First-principles data

Crystal; Space group; Case; Method; Remark; Result; expt.
Sr10Mn7Re8O44; R-3, rhombohedral; -; r2SCAN+U; the magnetic order is undecided; magnetization M 0.19 μB per atom; -
MnI2·2H2O; Pmm2; -; r2SCAN+rVV10; -; calculated bandgap 1.49 eV; -
RbPd2F5; Imma, orthorhombic; -; r2SCAN+rVV10; -; "theoretical density 5.18 g/cm^3; energy relative to competing phases 16 meV per atom; E_coh per atom 3.65 eV atom⁻¹"; -
(PBrCl2)(POBr3); P-1, triclinic; -; r2SCAN+D4; -; heat of formation -0.78 eV atom⁻¹; -
B2O3; R-3c; -; r2SCAN+rVV10; -; atomic volume 9.7 Å³/atom; B2O3 (P3121): volume 9.05 Å³/atom (diffraction)
rhombohedral lanthanum iron oxide; -; -; r2SCAN+U fit to orders; -; "width of the magnon spectrum from mapping the energies of magnetic orders onto a spin model 95 meV; Weiss temperature θ from a fit to spin-configuration energies -1078 K; magnon speed from a fit to the energies of magnetic configurations 32.4 km/s; T_N^MF (total-energy mapping) 930 K"; LaFeO3 (Pnma): Curie-Weiss temperature -2000 K (very approximate, Curie-Weiss law poorly obeyed)
TaVMn; Imma, orthorhombic; double counting: fixed, kelvin: 600; PBEsol+DMFT at 600 K with a fixed double counting, paramagnetic; -; "Eg (DMFT, paramagnetic) 0.0 eV; m*/m_band (DMFT) 1.3; DMFT Sommerfeld coefficient per mole of formula units 10.3 mJ/(mol K²); maximum single-axis long-lived local moment of the paramagnetic phase from DMFT 0.5 μB; largest DMFT instantaneous local moment m_inst along the spin quantisation axis 2.02 μB"; -
BiSnSbO6; P312, trigonal; -; DFT-r2SCAN; -; magnetization M 0.00 μB per atom; -